NaNO3 (R32); HSE06; volume per atom 13.1 Å3/atom [measured: NaNO3 (R-3c): volume = 12.28 Å³/atom (diffraction)]
hexagonal Ti2As (P-62m, #189); LAK; volume per atom 16.4 Å3/atom
orthorhombic LaAuSe2 (Pnnm, #58), biaxially strained by -3% in the (010) plane; optB88-vdW; volume per atom 27.9 Å3/atom
InGa3P4 (P3m1); GFN1-xTB (tight binding); volume per atom 23.2 Å3/atom
tetragonal CaTi2Pt3 (P4/mmm, #123); SevenNet-0 (machine-learned potential) (remark: doubtful: it relaxed to a cell whose proportions differ from the given one's by over 8%); volume per atom 17.8 Å3/atom
rhombohedral InGeSb2 (R-3m, #166); PET-OMat-S (machine-learned potential); volume per atom 26.8 Å3/atom
tetragonal Cs2SbOF5 (I4mm, #107); PBEsol; volume per atom 21.6 Å3/atom
monoclinic KBr2 (C2/m, #12), biaxially strained by +4.5% in the (100) plane; r²SCAN; volume per atom 41.1 Å3/atom
orthorhombic In3AlSb3As (Pmm2, #25); PET-OMat-S (machine-learned potential); volume per atom 32.9 Å3/atom
tetragonal Cd2PtAg (P4/mmm, #123); r2SCAN-L; volume per atom 18.4 Å3/atom
orthorhombic Nb2W2CN3 (Pmm2, #25); SOGGA; volume per atom 10.4 Å3/atom
A15 V3Sn (Pm-3n), -1.5% uniaxial strain along [110]; r2SCAN+rVV10; volume per atom 14.9 Å3/atom [measured: unstrained V3Sn (Pm-3n): volume = 15.44 Å³/atom (diffraction)]